First-principles data

## SiGe in P3m1, pressurized to 3 GPa
DFT-PBEsol results
remark: without LO-TO splitting
ω_max(Γ): 495 cm^-1
lab value: Si0.5Ge0.5 (diamond-type random alloy, Fd-3m): highest zone-centre phonon 490 cm⁻¹ (film, 300 K, Raman scattering)

## MoNiP in P-62m
DFT-PBE results
volume per atom: 12.4 Å3/atom
lab value: volume 12.24 Å³/atom (diffraction)

## MnPb2S3 in C2/m
DFT-PBEsol results
largest single-site spin moment (m_max): 4.162 Bohr magnetons

## alpha-AlF3 in R-3c
AM05 results
bulk modulus B_0: 28 GPa
lab value: bulk modulus 53.06 GPa (powder, 295 K, diamond-anvil X-ray diffraction)

## AgIO3 in P63
MACE-MPA-0 (machine-learned potential) results
c11: 10.27 GPa
c12: 18.68 GPa
c13: 8.66 GPa
c33: 40.53 GPa
c44: 1.13 GPa

## Ni5V3B2 in P4/mbm
DFT-PBE results
volume per atom: 10.5 Å3/atom

## TiMoN2 in Pmm2
DFT-r2SCAN results
remark: doubtful
DOS within ~0.2 eV of E_F: 0.053 states/eV per atom

## ZrMgY2O6 in P21/c, constrained to the Y2CdZrO6 lattice
DFT-PBE results
mean NN distance: 2.153 Å
average distance from the Mg site to its 4 nearest neighbors: 2.115 Å

## ZnSiSb2 in P4/mmm, constrained to the ZnSiBi2 lattice
DFT-PBEsol results
calculated bandgap: 0.00 eV

## HfAl2CaO6 in Imm2
DFT-r2SCAN results
calculated smallest valence-to-conduction band gap at the same k-point: 4.638 eV

## BC8 Si
vdW-DF-C09 results
bulk modulus B_0: 85 GPa
lab value: bulk modulus 117 GPa (Si-III (bc8), pressure derivative fixed at 5, compression)

## GaTeCl, 2D sheet
DFT-PBEsol results
calculated bandgap: 2.29 eV

## ZnS in P3m1, -2% biaxial strain parallel to (0001)
Stillinger-Weber (force field) results
energy relative to the unstrained structure: 6.642 meV atom⁻¹
average in-plane normal stress (+ tensile, − compressive): -3.098 GPa

## In6ZrBa in P4/mmm, +1% axial strain in the [001] direction
DFT-PBEsol results
length of lattice vector a: 4.625 Å
cell length c: 9.397 Å
D_calc: 7.578 g/cm3
mean NN distance: 3.188 Å
shortest center-to-vertex distance in the Ba coordination polyhedron: 3.271 Å
d_max from Ba to its first coordination shell: 3.439 Å

## CsKAu2 in P4/mmm
PET-OMat-S (machine-learned potential) results
bulk modulus B_0: 12 GPa

## ZrSiO4 in P-421m
MACE-MPA-0 (machine-learned potential) results
volume per atom: 10.5 Å3/atom
lab value: ZrSiO4 (I41/amd): volume 10.95 Å³/atom (diffraction)

## In4Se3S in R3m
PBE+D3(BJ) results
length of lattice vector a: 4.023 Å
cell length c: 48.86 Å
D_calc: 5.297 g/cm3
mean NN distance: 2.634 Å
shortest center-to-vertex distance in the S coordination polyhedron: 2.569 Å
d_max from S to its first coordination shell: 2.569 Å

## wurtzite GaP
GW (G0W0@LDA) results
calculated bandgap: 2.14 eV
lab value: GaP (P63mc): band gap 2.19 eV (nanostructure, film, 10 K, photoluminescence excitation)

## SiSe2 in P3121, -0.5% biaxial strain parallel to (0001)
PET-OMat-S+D3(BJ) (machine-learned potential) results
remark: without LO-TO splitting
ω_max(Γ): 432 cm^-1
lab value: unstrained SiSe2 (bulk chain structure of edge-sharing tetrahedra, Ibam): highest zone-centre phonon 515 cm⁻¹ (Raman)

## α-Si3N4, +1.2% axial strain in the [0001] direction
DFT-PBEsol results
calculated smallest valence-to-conduction band gap at the same k-point: 4.726 eV
lab value: unstrained Si3N4 (P31c): optical gap 5.6 eV (powder, diffuse reflectance edge)

## Zn3Cd3S5Se in P3m1
DFT (LDA) results
effective mass of electrons: 0.12 mₑ

## V6SnGe in Pm-3, +3% biaxial strain in the (001) plane
SevenNet-0 (machine-learned potential) results
volume per atom: 14.8 Å3/atom

## Co3MnLi4O8 in R-3m
CHGNet 0.3.0 (machine-learned potential) results
volume per atom: 8.4 Å3/atom

## Sn3CuAu2 in Cmc21, +1% biaxial strain parallel to (001)
DFT-PBE results
length of lattice vector a: 4.378 Å
b lattice parameter: 22.91 Å
cell length c: 5.418 Å
D_calc: 9.944 g/cm3
mean NN distance: 2.760 Å
shortest center-to-vertex distance in the Au coordination polyhedron: 2.704 Å